Computed values

Within DFT-PBEsol, Al2In3P4Sb (R3m) is found to have a calculated minimum direct band gap of 0.316 eV.
C2N2S2Se (Pnma) was studied in PBEsol+D3, where its calculated minimum direct band gap equals 2.189 eV.
Within RS-DDH, Sr5N2SeS (Cm) is found to have a calculated minimum direct band gap of 1.890 eV.
Within HISS, C8H16N2O8S2 (P-1) is found to have a calculated minimum direct band gap of 5.443 eV.
HfTeHI (R3m) was studied in DFT (LDA), where its calculated minimum direct band gap equals 1.890 eV.
Within PBEsol+D3, Sr2SiGeH12 (R-3m) (biaxially strained by -1.2% in the (0001) plane) is found to have a calculated minimum direct band gap of 2.184 eV.
Within evGW0@r²SCAN, TaTlF8 (Amm2) is found to have a calculated minimum direct band gap of 5.496 eV and a median of the energy distribution of optical transitions of 13.93 eV.
AlSCl (R3m) was studied in rev-vdW-DF2, where its calculated minimum direct band gap equals 3.764 eV.
Within hybrid DFT (HSE06), CaTiSiGeO7 (P1) (on the lattice of CaZrSiGeO7) is found to have a calculated minimum direct band gap of 4.486 eV.
AgC6F5 (Cmcm) ([001], [100] shear strain component = +3.38%) was studied in r²SCAN-L, where its calculated minimum direct band gap equals 3.550 eV.
Ti2Si5C7 (R3m) was studied in GW (G0W0 from PBE), where its calculated minimum direct band gap equals 1.928 eV.
NbBiO4 (Cmc2_1) (biaxially strained by -0.75% in the (001) plane) was studied in TASK, where its calculated minimum direct band gap equals 3.663 eV. In experiments on unstrained NbBiO4 (P-1), the band gap is 3.36 eV (powder, diffuse reflectance).
Within DSH, Cr2InGaO8 (P-3m1) is found to have a calculated minimum direct band gap of 2.625 eV.
MgHgZn2Te4 (Amm2) (+2% biaxial strain in the (010) plane, other dimensions held) was studied in hybrid DFT (HSE06), where its calculated minimum direct band gap equals 1.202 eV, its strain energy per atom equals 7.589 meV atom⁻¹ and its mean in-plane stress (negative in compression) equals 1.882 GPa.
Within PBE0, BeCN2 (I-42d) (biaxially strained by +1.5% in the (001) plane) is found to have a calculated minimum direct band gap of 6.758 eV.
Within DFT-PBEsol, SrK2Sb2O7 (I4/mmm) is found to have a calculated minimum direct band gap of 0.936 eV.